Simulation summary

formula	symmetry	system	theory	remark	result	measured
NbIr3	Pm-3m	-	DFT (PBEsol)	-	density of states within about 0.2 eV of the Fermi level 0.393 states/eV per atom; mean Fermi velocity 6.119 10⁵ m/s; shear modulus (Hill average) 223.1 GPa; Young's modulus (Hill average) 551.1 GPa; elastic constant C11 571.1 GPa; elastic constant C12 235.3 GPa	-
B3 aluminum phosphide	-	biaxially strained by -1.2% in the (001) plane	DFT (PBEsol)	-	volume 20.2 Å³ per atom	-
NaCl-type calcium selenide	-	under an applied pressure of 4 GPa	DFT (PBEsol)	-	hole mass (harmonic mean over directions) 0.356 m_e; shear modulus (Hill average) 40.16 GPa; Young's modulus (Hill average) 100.7 GPa; elastic constant C11 159.5 GPa; elastic constant C12 22.65 GPa	-
PdCu2Sn	P-6m2	-	DFT (PBEsol)	-	volume 16.4 Å³ per atom	-
Heusler NbRu2Al	-	under an applied pressure of 12 GPa	DFT (PBEsol)	-	lattice constant a 6.035 Å; density 9.731 g/cm³; mean distance to the nearest neighbour 2.613 Å; shortest distance from Nb to its first shell of neighbours 2.613 Å; longest distance from Nb to its first shell of neighbours 2.613 Å; change in volume -4.265 %	NbRu2Al (Fm-3m) at ambient pressure: a = 6.135 Å (diffraction)
GaBP2	P-4m2	+2% biaxial strain in the (001) plane	PBEsol on HSE06 bands with spin–orbit coupling	-	hole mobility at 300 K (mean over directions) 599.6 cm²/(V s); hole mobility at 300 K (in the strained plane, on average) 563.9 cm²/(V s)	-
hexagonal lithium peroxide	P63/mmc, #194	biaxially strained by +3% in the (11-20) plane	HSE06@PBE	-	computed smallest direct gap 4.248 eV	unstrained LiO (P63/mmc): optical gap 3.0 eV (powder, 295 K, UV/Vis diffuse reflectance)
zinc-blende boron phosphide	-	biaxially strained by -4.5% in the (111) plane	PBEsol+D3(BJ)	-	computed band gap 0.45 eV	unstrained BP (F-43m): band gap 2.0 eV (298 K)
zinc-blende CdSe	F-43m	+2.4% biaxial strain in the (001) plane	GW (G0W0 from PBE)	-	computed band gap 1.11 eV	unstrained CdSe (sphalerite, F-43m): band gap 1.7 eV (300 K, direct)
hexagonal close-packed rhenium	-	-	DFT (PBE)	doubtful	mean Fermi velocity 4.972 10⁵ m/s	-
HgZn2S2Te	P3m1	-	HSE06 hybrid DFT	-	computed smallest direct gap 0.792 eV	-
InAlNSb	R3m, #160	-	r2SCAN meta-GGA	-	energy of formation -0.09 eV per atom	-
Pt2Ga3	P-3m1	-	DFT (PBE)	-	energy of formation -0.59 eV per atom	-
kotulskite (palladium monotelluride)	P63/mmc, #194	-	DFT (PBE)	-	energy of formation -0.35 eV per atom	formation enthalpy -37.7 kJ/mol, or -0.195 eV/atom (kotulskite, 298.15 K)
ordered Sc0.5In0.5N	P4/nmm, #129	superlattice period 2 + 2	DFT (PBEsol)	-	density 6.567 g/cm³; mean distance to the nearest neighbour 2.227 Å; lattice constant a 3.225 Å; lattice constant c 9.130 Å; mean distance from Sc to its 6 nearest neighbours 2.263 Å; mean distance from In to its 6 nearest neighbours 2.299 Å	-
macedonite (PTO)	-	+2% (001) biaxial strain, out-of-plane dimension fixed	SevenNet-l3i5+D3(BJ) (machine-learned potential)	-	energy relative to the unstrained cell 10.06 meV/atom; mean in-plane stress, positive in tension 5.910 GPa	-
AlB2-type yttrium diboride	P6/mmm, #191	-	PET-OMat-S (machine-learned potential)	-	bulk modulus 150 GPa	-
CaF2-type nickel disilicide	-	-	DFT (PBEsol)	-	volume 13.1 Å³ per atom	volume 13.17 Å³/atom (diffraction)
fcc copper	-	under an applied pressure of 3 GPa	DFT (PBEsol)	-	elastic constant C44 98.43 GPa; Poisson's ratio (Hill average) 0.344; longitudinal speed of sound in a polycrystal 5.273 km/s; transverse speed of sound in a polycrystal 2.571 km/s; elastic Debye temperature 384.8 K	Cu (Fm-3m) at ambient pressure: Poisson's ratio 0.355 (polycrystal, 99.9% purity), longitudinal speed of sound 5.01 km/s (298 K), transverse speed of sound 2.25 km/s (torsion wave in bar), Debye temperature 347 K (compiled low-temperature limit); Cu (cubic, Fm-3m) at ambient pressure: C44 75 GPa (single crystal, 298 K)
hexagonal zinc sulphide	-	biaxially strained by +0.75% in the (0001) plane	DFT (PBEsol)	-	lowest optical phonon at the zone centre (negative if imaginary) 68.66 cm⁻¹	-
GaAl2P2Sb	Cm, #8	-	DFT (PBEsol)	-	energy of formation -0.33 eV per atom	-
CsBr2F	P4/mmm, #123	biaxially strained by +1% in the (001) plane	TPSS	-	computed smallest direct gap 2.086 eV	-
monoclinic gallium(III) sulfide	-	-	DFT (PBEsol)	-	lattice constant a 11.10 Å; lattice constant b 6.380 Å; lattice constant c 6.997 Å; density 3.686 g/cm³; β of the conventional cell 121.0 °	a = 11.117, b = 6.404, c = 7.03 Å (powder, X-ray diffraction, on the paper's own axes), density 3.7 g/cm³ (monoclinic, 298 K)
InAl2N3	I-4m2	-3% biaxial strain in the (001) plane	DFT (PBEsol)	without LO-TO splitting	top optical phonon 760 cm⁻¹	-
Ga2AlNAs2	I-4m2, #119	-	DFT (PBEsol)	-	shear modulus (Hill average) 46.17 GPa; Young's modulus (Hill average) 118.4 GPa; elastic constant C11 162.6 GPa; elastic constant C12 44.43 GPa; elastic constant C13 67.36 GPa; elastic constant C33 132.2 GPa	-
ordered Cs0.25Li0.75F	Pm-3m, #221	-	PET-OMAD-S (machine-learned potential)	-	shear modulus (Hill average) 19.38 GPa; Young's modulus (Hill average) 49.97 GPa; highest zone-centre vibration of the computed cell 399.2 cm⁻¹; Poisson's ratio (Hill average) 0.289; longitudinal speed of sound in a polycrystal 4.728 km/s; transverse speed of sound in a polycrystal 2.575 km/s	-
TiNbC2	P4/mmm	-	DFT (PBEsol)	-	resistivity times mean free path, ρλ (in the basal plane) 9.618 10⁻¹⁶ Ω m²; resistivity times mean free path, ρλ (along c) 9.285 10⁻¹⁶ Ω m²	-
half-Heusler YNiSb	-	under an applied pressure of 4.5 GPa	LDA (VWN)	-	computed smallest direct gap 1.333 eV	-
La2Se2S	P-3m1, #164	-	r2SCAN meta-GGA	-	mean electron mass 0.59 electron masses	-
AlVC2	R-3m, #166	constrained to the AlNbC2 lattice	PW91	-	density of states within about 0.2 eV of the Fermi level 0.293 states/eV per atom; mean Fermi velocity 4.465 10⁵ m/s	-
InGaN2	P3m1	+1.2% biaxial strain in the (0001) plane	GLLB-SC	-	mean electron mass 0.10 electron masses	-
fluorite-type AuIn2	-	+1% [110] uniaxial strain	DFT (PBEsol)	-	volume 23.3 Å³ per atom	unstrained AuIn2 (Fm-3m): volume 22.91 Å³/atom (diffraction)